With DFT (PBE), we obtain for HfZr2MoSi4 [Pmmm] a density of states within about 0.2 eV of the Fermi level of 0.575 states/eV per atom.
With DFT (PBE), we obtain for L10 PdZn (-0.8% [001] uniaxial strain) a volume of 14.4 Å³ per atom. Measurements on unstrained PdZn (P4/mmm) find a volume of 14.06 Å³/atom (diffraction).
With PET-OMat-S (machine-learned potential), we obtain for AgCdErY [F-43m] a lowest optical phonon at the zone centre (negative if imaginary) of 64.84 cm⁻¹.
With HSE06@PBE, we obtain for Ba3ZrHf2O9 [P4/mmm] (-1.5% uniaxial strain along [001]) a calculated smallest direct gap of 5.349 eV.
With DFT (PBEsol), we obtain for Cd2Cu3S3Se2 [R3m] a formation energy of -0.28 eV per atom.
With EAM (force field), we obtain for Ag4Ni3 [I4/mmm] (remark: without LO-TO splitting) a highest zone-center phonon frequency of 238 cm⁻¹.
With DFT (PBE), we obtain for NaCl-type AgCl (initial space group P21/m) (remark: doubtful: it includes the strain energy of another functional's geometry) an energy relative to the rocksalt structure of 0.24 meV/atom.
Calculations on Na6Cl5I [Cmmm] (+0.5% biaxial strain in the (001) plane) with HSE06@PBE yield a calculated smallest direct gap of 5.671 eV.